First-principles data

Within r2SCAN meta-GGA, monoclinic Y4AlO10As [Cc, No. 9] is found to have a bulk modulus K of 83 GPa.
triclinic Mo4AlNiCs2O16 [P-1, No. 2] was studied in r2SCAN+U, where its ρ equals 3.92 g cm⁻³ and its signed distance to the hull of all other phases (positive above) equals 33 meV per atom.
Within r2SCAN+rVV10, Cs2Ta(O2)F5 [P1] is found to have a rigidity modulus of 10 GPa and a Young's modulus E of 28 GPa.
Within r2SCAN+rVV10, the (311) surface of GeSe2 [Fdd2] is found to have a surface energy of 0.4 J m⁻².
cubic Ti2B [Fm-3m, No. 225] was studied in r2SCAN meta-GGA (remark: the magnetic order is undecided), where its net magnetization equals 0.0 μB/atom.
Within r2SCAN+rVV10, orthorhombic Sn2GeI6 [Fddd, No. 70] is found to have an average volume per atom of 40 Å³/atom.
Within r2SCAN+rVV10, trigonal Hf6KN8 [P-3m1, No. 164] is found to have a net magnetization of 0.0 μB/atom.
Within r2SCAN+U, MgMnMo3O8 [P63mc] is found to have an average volume per atom of 11 Å³/atom.
tetragonal Au3Hf [I4/mmm, No. 139] was studied in r2SCAN meta-GGA, where its net magnetization equals 0.0 μB/atom.
rhombohedral TaSc2S6 [R-3, No. 148] was studied in vdW-DF-cx, where its average volume per atom equals 20 Å³/atom.
tetragonal Mg2AsCl [I-42d, No. 122] was studied in HSE06+D3, where its formation enthalpy equals -1.0 eV atom⁻¹.
monoclinic CoSc2Si2 [C2/m, No. 12] was studied in r2SCAN meta-GGA, where its ρ equals 4.24 g cm⁻³, its signed distance to the hull of all other phases (positive above) equals 2 meV per atom, its E_coh per atom equals 5.24 eV atom⁻¹ and its density of states at the Fermi energy equals 0.45 per eV per atom.
Within r2SCAN meta-GGA, monoclinic SnInBr4 [C2/m, No. 12] is found to have an average volume per atom of 36 Å³/atom.
monoclinic W2ScRbO8 [P2/c, No. 13] was studied in r2SCAN+rVV10, where its bulk modulus K equals 87 GPa.
Within r2SCAN+rVV10, Sc2ZrTe4 [Cmmm] is found to have a bulk modulus K of 55 GPa.
Within r2SCAN meta-GGA, hexagonal Cu3Pt2Na [P6/mmm, No. 191] is found to have a ρ of 10.87 g cm⁻³, a signed distance to the hull of all other phases (positive above) of 125 meV per atom, an E_coh per atom of 4.13 eV atom⁻¹ and a density of states at the Fermi energy of 0.39 per eV per atom.
Within r2SCAN meta-GGA, tetragonal TiAg2Tl2Te4 [P42/mcm, No. 132] is found to have a calculated minimum vertical gap between the valence and conduction bands of 1.18 eV.
tetragonal BeZnHg2Te4 [I-42m, No. 121] was studied in r2SCAN meta-GGA, where its formation enthalpy equals -0.3 eV atom⁻¹.
The (001) surface of Pd5RhTe4 [P1] was studied in r2SCAN meta-GGA, where its adsorption energy E_ads of H at the r2SCAN level equals -0.13 eV.
Within r2SCAN meta-GGA, monoclinic AgSCN [C2/c, No. 15] is found to have a rigidity modulus of 8 GPa and a Young's modulus E of 22 GPa.
orthorhombic Ta5CuBiAg5Cs12Te24 [F222, No. 22] was studied in r2SCAN meta-GGA, where its rigidity modulus equals 6 GPa and its Young's modulus E equals 14 GPa.
the tetragonal BeCdTe2 (103) surface [I-42d, No. 122] was studied in r2SCAN+rVV10, where its surface energy equals 0.6 J m⁻².
Within HSE06 hybrid DFT, orthorhombic CuNdO3 [Pbcm, No. 57] (remark: 4f levels left out) is found to have a calculated minimum vertical gap between the valence and conduction bands of 2.74 eV.
tetragonal PtBaTe2 [P4/nmm, No. 129] was studied in a learned potential, on a structure that the potential relaxed and DFT didn't, where its volume after relaxation with a machine-learning interatomic potential instead of DFT equals 30.33 Å³/atom, its formation energy from a machine-learning potential on its own relaxed structure without DFT relaxation equals -1.074 eV atom⁻¹ and its MLP-predicted formation energy with respect to competing phases for a structure relaxed by the MLP only, without DFT equals 136 meV per atom.
tetragonal Ni15Ti4Hf [P4/m, No. 83] was studied in r2SCAN meta-GGA, where its net magnetization equals 0.0 μB/atom.
Within r2SCAN meta-GGA, monoclinic HfAgCsTeS2 [P21/m, No. 11] is found to have a ρ of 5.99 g cm⁻³, a signed distance to the hull of all other phases (positive above) of 35 meV per atom, an E_coh per atom of 4.30 eV atom⁻¹ and a density of states at the Fermi energy of 0.08 per eV per atom.
Within r2SCAN meta-GGA, the monoclinic Os2ThP2 (100) surface [C2/c, No. 15] is found to have a surface energy of 1.5 J m⁻².
Within r2SCAN meta-GGA, tetragonal Cu11Ni4Co [P4/mmm, No. 123] (remark: the magnetic order is undecided) is found to have a largest local moment of 2.00 μB, a μ_0M of 0.00 T, an absolute DOS spin polarization at E_F of 0.00 % and an energy change from FM to the most stable non-FM ordering of -1 meV per magnetic atom.
Within r2SCAN meta-GGA, monoclinic Hg2Ag2SiTeSe2S2 [C2, No. 5] is found to have a ρ of 6.37 g cm⁻³ and an E_coh per atom of 2.77 eV atom⁻¹.
the tetragonal Ni12P5 (211) surface (NSP calculation) was studied in r2SCAN meta-GGA, where its surface energy equals 1.5 J m⁻².
Within r2SCAN meta-GGA, zircon-type VLuO4 [I41/amd, No. 141] is found to have an average volume per atom of 13 Å³/atom. In the lab, it shows a volume of 12.80 Å³/atom (298 K, diffraction).
rhombohedral MgBiLaGeO6 [R3, No. 146] was studied in r2SCAN+U, where its average volume per atom equals 12 Å³/atom.